Computed values

compound  symmetry  system  method  remark  highest-frequency Γ mode without LO–TO splitting [1/cm]  expt.
Ge4Si3Sn  No. 156  -  r2SCAN  without LO-TO splitting  455  -
C3Ge2  No. 74  -  r2SCAN  without LO-TO splitting  992  -
B4Ga3Sb7  No. 160  -  r2SCAN  without LO-TO splitting  577  -
orthorhombic tungsten diphosphide  -  +2% biaxial strain parallel to (001), zero out-of-plane strain  PBEsol  without LO-TO splitting  513  unstrained WP2 (Cmc21): highest zone-centre phonon 550 cm⁻¹ (single crystal, Raman scattering)
chalcopyrite cadmium germanium arsenide  No. 122  -  r2SCAN  without LO-TO splitting  262  highest zone-centre phonon 274 cm⁻¹ (at room temperature, by Raman scattering, on a slice of an ingot)
Pt3S6Se2Sn  No. 156  -  MACE-MPA-0+D3(BJ) (machine-learned potential)  without LO-TO splitting  330  -
Co3PtSr2  No. 166  -  r2SCAN  without LO-TO splitting  181  -
selenium dioxide (SeO2)  No. 41  -  LDA  without LO-TO splitting  721  -
titanium digermanide (TiGe2)  No. 180  -  HISS  without LO-TO splitting  292  -
Cd2SSe4Zn3  No. 160  -4.5% (11-20) biaxial strain  HSE06  without LO-TO splitting  337  -
Hg3Mg2Se3SnTe3  No. 8  in the unit cell of Mg2ZnHg3Se3Te3  PET-MAD-S 1.6 (machine-learned potential)  without LO-TO splitting  310  -
CoCr2  No. 227  -0.5% (111) biaxial strain  r2SCAN  without LO-TO splitting  314  -